crystal; space group; system; theory; remark; result; lab value
ordered Si0.5Sn0.5; P-3m1; -; GFN1-xTB (tight binding); -; average volume per atom 26 Å^3/atom; -
zinc-blende aluminum nitride; -; under biaxial strain of +1.6% in the (001) plane; DFT-r2SCAN; without LO-TO splitting; highest phonon wavenumber at q = 0 (without LO–TO splitting) 654 cm⁻¹; AlN (F-43m): highest zone-centre phonon 646 cm⁻¹ (film, infrared spectroscopic ellipsometry)
fluorite-type nickel disilicide; -; +1.5% (001) biaxial strain, out-of-plane dimension fixed; GFN1-xTB (tight binding); -; "total energy per atom referenced to zero strain 4.092 meV atom⁻¹; average in-plane stress (σxx + σyy)/2 (tensile > 0) 2.706 GPa"; -
ScInN2; R-3m; -; DFT-r2SCAN; -; mean high-frequency relative permittivity 8.079; -
Ga4PbSi; R3m; -; DFT-PBEsol; -; D(E) averaged from about 0.2 eV below to about 0.2 eV above EF 0.426 states/eV per atom; -
GaGd; Cmcm; under biaxial strain of +0.5% in the (001) plane; PET-OMat-S (machine-learned potential); -; average volume per atom 25 Å^3/atom; -
Ta2CSi; Pmmn; -; r2SCAN+SOC; -; calculated bandgap 0.0 eV; -
MoReS2Se2; -; sheet, -0.75% biaxial strain in its plane; PBE+SOC; -; D(E) averaged from about 0.2 eV below to about 0.2 eV above EF 0.455 states/eV per atom; -
GeO8Si2Zr; Imm2; -; DFT-PBEsol; -; average volume per atom 10 Å^3/atom; -
bcc molybdenum; -; -; EAM (force field); -; average volume per atom 16 Å^3/atom; volume 15.59 Å³/atom (diffraction)
GeSi3Ti2Zr2; Pm; -; MACE-MPA-0 (machine-learned potential); -; "Voigt–Reuss–Hill shear modulus 88.96 GPa; VRH Young's modulus 221.3 GPa"; -
Sc2InAl2N5; I4/mmm; -; DFT-PBEsol; -; "lattice parameter along the a axis 3.114 Å; c-axis length 21.67 Å; theoretical density 5.194 g cm⁻³; ⟨dNN⟩ 2.034 Å; smallest first-neighbour distance of aluminum 1.920 Å; longest center-to-vertex distance in the Al coordination polyhedron 2.203 Å"; -
NaLi5P2; P3m1; -; PET-OMAD-S (machine-learned potential); -; average volume per atom 16 Å^3/atom; -
CuGaBr4; C2/m; -1% uniaxial strain along [010]; SevenNet-l3i5+D3(BJ) (machine-learned potential); -; "total energy per atom referenced to zero strain 0.303 meV atom⁻¹; uniaxial stress (tension positive) -0.415 GPa"; -
Ge2MoSi2W; Amm2; under biaxial strain of +2% in the (001) plane; DFT-PBE; doubtful; D(E) averaged from about 0.2 eV below to about 0.2 eV above EF 0.144 states/eV per atom; -
WPtPd; Imm2; -3.6% biaxial strain in the (001) plane; PET-OMAD-S (machine-learned potential); -; average volume per atom 14 Å^3/atom; -
Sr4CuCoN4; C2/m; +1% biaxial strain in the (001) plane; DFT-r2SCAN; -; "lattice parameter along the a axis 13.24 Å; b 3.872 Å; c-axis length 7.571 Å; theoretical density 4.758 g cm⁻³; ⟨dNN⟩ 2.094 Å; smallest first-neighbour distance of cobalt 1.671 Å"; -
IrSi4Ti3; Pm; -; MACE-MPA-0 (machine-learned potential); -; average volume per atom 14 Å^3/atom; -
Cl2IPSc2; -; 2D sheet, biaxially strained in plane by +3%; DFT-PBEsol; -; "⟨dNN⟩ 2.586 Å; separation of the outermost nuclei along the surface normal 8.429 Å; smallest first-neighbour distance of chlorine 2.532 Å; longest center-to-vertex distance in the Cl coordination polyhedron 2.544 Å"; -
CoGeW; P3112; -; MACE-MPA-0 (machine-learned potential); -; average volume per atom 13 Å^3/atom; -
HfTiO4; P21/m; -; HSE03; -; calculated bandgap 4.2 eV; HfTiO4 (orthorhombic, Pbcn): optical gap 3.42 eV (nanostructure, nanocrystalline sputtered film, allowed indirect transition, optical transmission)
barium aluminum tantalate (Ba2AlTaO6); Fm-3m; -; MACE-MPA-0 (machine-learned potential); -; enthalpy of formation -3.1 eV/atom; -
Cd2MgSe3; I-4m2; -; DFT-PBE; -; average volume per atom 29 Å^3/atom; -
ordered Cs0.5Rb0.5Br4; Pc; -; DFT-PBE; -; enthalpy of formation -0.9 eV/atom; -